{"compound": "rock salt YSb", "method": "rev-vdW-DF2", "remark": "doubtful: it includes the strain energy of another functional's geometry", "enthalpy of formation [eV per atom]": -1.20, "observed": "formation enthalpy -249.3 kJ/mol (powder, high-temperature direct synthesis calorimetry)"}
{"compound": "TaTiGe2Si2", "space_group": "#5", "method": "PET-OMAD-S (machine-learned potential)", "wavenumber of the lowest-lying optical phonon at the Brillouin zone centre (negative if imaginary) [cm^-1]": 132.7}
{"compound": "AuPt(10-10)", "space_group": "#166", "system": "4.1 Å film", "method": "DFT (PBEsol)", "surface energy γ [J/m2]": 1.60}
{"compound": "Sb2Te3(010)", "space_group": "#71", "system": "12.5 Å film", "method": "DFT (PBEsol)", "work function φ [eV]": 4.30, "observed": "Sb2Te3 (R-3m): work function 4.45 eV (bulk material value)"}